First-principles data

Within r²SCAN, Zn2La2CuAgP4 [Cm] (remark: doubtful) is found to have a conduction-band effective mass of 0.34 m0.
cubic V$_{6}$RhPd [#200] was studied in BEEF-vdW, where its volume per atom equals 13.8 Å³ per atom.
Within MACE-MPA-0 (machine-learned potential), tetragonal Pt$_{2}$Si [#139] ([001] axis strained uniaxially by +1%) is found to have a volume per atom of 15.6 Å³ per atom. Experiment gives unstrained Pt2Si (I4/mmm) a volume of 15.49 Å³/atom (diffraction).
tetragonal MoAs [#129] (at the lattice parameters of MoSi) was studied in PET-OMAD-S (machine-learned potential), where its lowest optical phonon frequency at Γ (imaginary shown as negative) equals 159.8 cm^-1.